zinc-blende CdSe [F-43m], +1.6% biaxial strain in the (111) plane; PET-MAD-S 1.6+D3(BJ) (machine-learned potential); lattice thermal conductivity at 300 K, averaged over x, y and z 9.661 W/(m·K); lattice contribution to the thermal conductivity normal to the c axis at 300 K 9.836 W/(m·K); lattice thermal conductivity in the c direction at 300 K 9.311 W/(m·K); directionally averaged lattice thermal conductivity at 300 K without isotope scattering 9.967 W/(m·K) [expt.: unstrained CdSe (P63mc): thermal conductivity = 9 W/(m K) (295 K); unstrained CdSe (hexagonal, point group 6mm, P63mc): thermal conductivity = 6.2 W/(m K) (single crystal, in the basal plane, 293 K), thermal conductivity = 6.9 W/(m K) (single crystal, along c, 293 K)]
ordered Ga$_{0.5}$Al$_{0.5}$N [Pmc2$_{1}$]; PET-OMat-S (machine-learned potential); lattice thermal conductivity at 300 K, averaged over x, y and z 111.7 W/(m·K); directionally averaged lattice thermal conductivity at 300 K without isotope scattering 117.9 W/(m·K)